Calculated properties

DFT (PBEsol) predicts that Mg8TiSi3S16 (Pm) has a ΔHf of -1.21 eV/atom.
TASK gives monoclinic AlAs8Ga4In3 (Pm) an absorption edge at α = 10 μm⁻¹ of 2.650 eV, an optical reflectivity at a wavelength of 589 nm of 29.20 %, a real refractive index (589 nm) of 3.342, a k (589 nm) of 0.172, a real refractive index (193 nm) of 1.961 and a k (193 nm) of 2.704.
DFT (PBEsol) predicts that NaNi2AlSe4 (I-42m) has a lowest optical phonon frequency at Γ (imaginary shown as negative) of 62.81 cm⁻¹.
r2SCAN meta-GGA predicts that tetragonal Al5Ni4Pt (P4/m) has a ΔHf of -0.75 eV/atom.
DFT (PBEsol) predicts that tetragonal CoPt2W (I4/mmm) (no spin) has a lattice parameter along the a axis of 3.766 Å, a c-axis lattice parameter of 7.789 Å, a calculated density of 19.02 g/cm3 and an average nearest-neighbor distance of 2.663 Å.
r2SCAN meta-GGA predicts that Ag2Zn2AlGaSe6 (P1) has a vt (polycrystal) of 2.035 km/s and a Debye characteristic temperature from elastic data of 235.5 K.
r²SCAN+D3(BJ) predicts that monoclinic Ga2SSe (Cm) (-2% uniaxial strain along [100]) has an energy difference ΔE with respect to the unstrained lattice of 1.731 meV per atom and a tension-positive uniaxial stress of -1.313 GPa.
HSE06 hybrid DFT predicts that trigonal MgSr2Te3 (P-3m1) (P3m1 order with 33% unlike pairs) has a total energy minus that of the P-3m1 configuration in which 33% of pairs are unlike of 0.000 meV per atom.
r2SCAN meta-GGA predicts that triclinic AlC4Cs2InO12 (P-1) (on the lattice of Cs2AlGaC4O12) (remark: doubtful) has a CBM effective mass of 1.06 mₑ.
DFT (PBEsol) gives monoclinic C4CrHfTi2 (C2/m) a theoretical bandgap of 0.00 eV.
DFT (PBEsol) gives orthorhombic BrClH4Hg2N2 (Pmm2) a V/N of 15.5 A^3/atom.
WC predicts that monoclinic Mo3Ta4W (C2/m) (remark: doubtful: it includes the strain energy of another functional's geometry) has a ΔHf of -0.17 eV/atom.
r2SCAN meta-GGA predicts that orthorhombic GaHf4In (Cmmm) (-1.2% uniaxial strain along [010]) has a longest In–neighbour distance in the first coordination sphere of 2.973 Å and a ⟨ε⊥⟩ of 0.484 %.
rVV10 gives monoclinic C5Cl3MnO5Sn (P2_1/c) (+1% biaxial strain in the (001) plane) a V/N of 19.5 A^3/atom. As measured, unstrained C5Cl3MnO5Sn (P21/c) has a volume of 20.69 Å³/atom (diffraction).
HSEsol predicts that a two-dimensional structure of Cl3In (remark: doubtful) has a direction-averaged hole mass mh (harmonic mean) of 1.373 mₑ.
PBEsol+DMFT predicts that tetragonal GeMn3 (I4/mmm) has a theoretical bandgap of 0.00 eV. In the lab, GeMn3 (phase not stated) shows a band gap of 0 eV (a metal, no gap).
optB88-vdW gives orthorhombic PdSi2Zr2 (Immm) (+1% uniaxial strain along [010]) a DOS within ~0.2 eV of EF of 0.676 states/eV per atom.
PBEsol+SOC gives hexagonal Ga2Pu (P6/mmm) (+2.25% biaxial strain in the (11-20) plane, other dimensions held) a DOS within ~0.2 eV of EF of 2.010 states/eV per atom, a largest atomic spin magnetic moment of 4.767 μ_B and a maximum absolute local orbital moment of 2.358 μ_B.
PET-OMAD-S (machine-learned potential) gives tetragonal N3Ti2Zr (I4/mmm) a V/N of 10.3 A^3/atom.
rVV10 predicts that monoclinic C8H7NS2 (P2_1) (remark: doubtful) has a CBM effective mass of 3.23 mₑ.
MACE-MPA-0+D3(BJ) (machine-learned potential) predicts that AgBGeO4 (I-4) has a lowest optical phonon frequency at Γ (imaginary shown as negative) of 85.01 cm⁻¹.
HSE06 hybrid DFT gives orthorhombic BaO3Si (P2_12_12_1) a theoretical minimum vertical band gap of 6.523 eV and a median photon energy of the optical transitions of 13.19 eV.
r2SCAN meta-GGA predicts that tetragonal Cd2CuIr4Mn (P4/mmm) has a ΔHf of 0.17 eV/atom.
HSE06 hybrid DFT gives orthorhombic As2SnSr2 (Immm) a theoretical bandgap of 0.00 eV.